| Compound | Space group | Case | Functional | Remark | Result | experimental value |
|---|---|---|---|---|---|---|
| trigonal In2CuAu3 | P3m1 | - | PET-OMat-S (machine-learned potential) | - | E_f -0.01 eV per atom | - |
| monoclinic TaHfS2Se2 | C2/m | -1.5% biaxial strain in the (100) plane | rev-vdW-DF2 | - | V/N 21.4 Å³ per atom | - |
| Fe4PtPdNi2 | Cmmm | - | HSE06 hybrid DFT | doubtful: it includes the strain energy of another functional's geometry | E_f -0.28 eV per atom | - |
| stibivanite (Sb2VO5) | C2/c | no spin | HSE06 hybrid DFT | doubtful: it includes the strain energy of another functional's geometry | energy relative to the solution obtained from ferromagnetic initial spins 922.6 meV per V atom | - |
| B2PAs | I-42d | -0.8% uniaxial strain along [001] | DD-RSH-CAM | - | calculated bandgap 1.70 eV | - |
| orthorhombic Ru5PdGe3 | Amm2 | on the lattice of PdPt5Ge3 | DFT-LDA | - | N(E) within ~0.2 eV of EF 1.287 states/eV per atom; largest single-site spin moment (m_max) 0.002 μ_B | - |
| B19 PtTi | - | +3% uniaxial strain along [010] | WC | - | reflectance R at λ = 589 nm 49.77 %; refractive index n (λ = 589 nm) 3.459; extinction coefficient k at 589 nm 2.768; refractive index n (λ = 193 nm) 1.385; extinction coefficient k at 193 nm 2.456 | - |
| monoclinic C4H9AsO4S | Pc | - | DFT-LDA | doubtful: it includes the strain energy of another functional's geometry | E_f -0.56 eV per atom | - |
| α-silver antimony disulfide | C2/c | +1.2% biaxial strain in the (100) plane | HSE06@PBE | - | calculated bandgap 2.17 eV | unstrained AgSbS2 (miargyrite, C2/c): band gap = 1.7 eV |
| tetragonal SbSeO | I4/mmm | on the lattice of SbSO | r2SCAN meta-GGA | - | average nearest-neighbor distance 2.266 angstrom; average distance from the Se site to its first coordination shell 2.283 angstrom | - |
| half-Heusler BiNiY | - | - | WC | - | min. optical phonon freq. at Γ (imag. as negative) 151.9 cm^-1 | - |
| cubic BiRhSe | P2_13 | +3% biaxial strain in the (111) plane | GGA-PBEsol | - | calculated bandgap 0.00 eV | - |
| NaAg3HfTe4 | P-43m | - | GGA-PBEsol | - | VRH Poisson's ratio 0.418; polycrystalline P-wave velocity 2.550 km/s; aggregate shear-wave velocity VS 0.957 km/s; Debye temperature ΘD from the average sound velocity 102.6 K; hole effective mass (harmonic mean over directions) 0.458 m_e | - |
| tetragonal V3Se | I-42m | +1.5% uniaxial strain along [001] | HISS | - | V/N 13.1 Å³ per atom | - |
| rhombohedral Ga7As6Sb | R3m | - | HSE06 hybrid DFT | - | calculated bandgap 0.44 eV | - |
| trigonal SrSbAsO6 | P312 | - | SevenNet-l3i5 (machine-learned potential) | - | V/N 14.0 Å³ per atom | - |
| TaCo6Cu | P4/mmm | +3% uniaxial strain along [001], other dimensions held | PBEsol+DMFT | - | maximum dynamically screened moment of a d shell in the paramagnetic state 0.977 μ_B; instantaneous d-shell moment (maximum over sites) 1.653 μ_B; quasiparticle mass enhancement 2.217 | - |
| Al2Ga2S5Se | C2 | - | HSE06 hybrid DFT | - | me* 0.47 m_e | - |
| tetragonal CuAgPb2S2F2 | P-4m2 | - | rSCAN | - | me* 0.77 m_e | - |
| C4H11NO2S | Pmn21 | +2.25% shear strain between [100] and [001] | evGW0@r2SCAN | - | calculated bandgap 9.34 eV | - |
| monoclinic PbGaZn4Ag2Ba2 | C2 | -0.8% uniaxial strain along [010] | SOGGA | - | N(E) within ~0.2 eV of EF 0.461 states/eV per atom; energy relative to the unstrained structure 0.183 meV atom⁻¹; σ (uniaxial, tension positive) -0.356 GPa | - |
| triclinic C7H9NO2S | P1 | at 1 GPa | HSE06+D3 | - | lattice parameter a 4.941 angstrom; lattice constant b 8.075 angstrom; length of lattice vector c 9.574 angstrom; crystallographic density Dx 1.574 g/cm³; average nearest-neighbor distance 1.156 angstrom; shortest O–neighbor distance in the first coordination shell 1.426 angstrom | C7H9NO2S (P1): a = 5.156, b = 8.325, c = 9.858 Å (single crystal, 295 K, single-crystal X-ray diffraction, on the paper's own axes) |
| Ti3Mo13 | Amm2 | - | EAM (force field) | - | min. optical phonon freq. at Γ (imag. as negative) 145.0 cm^-1 | - |
| tetragonal RhCs3O4 | I4/mmm | - | r2SCAN meta-GGA | - | V/N 22.7 Å³ per atom | - |